formula	symmetry	functional	result	expt.
KPt₂P	P6₃/mmc	r2SCAN meta-GGA	elastic shear modulus 9 GPa; modulus of elasticity 26 GPa	-
NiMnO(SO4)	Imma	r2SCAN meta-GGA	formation energy -1.49 eV/atom	-
Ca₂FeCrO₆	P2₁/c	r²SCAN+U	max. atomic moment 3.88 μB; μ_0M_s 0.00 T; min(E_non-FM) − EFM -32 meV per magnetic atom	-
Fe2MnGe	Fm-3m	r2SCAN meta-GGA	net magnetization 0.00 Bohr magnetons per atom	Fe2MnGe (hexagonal DO19, P63/mmc): saturation moment per atom = 1.212 μB (5 K, vibrating sample magnetometry)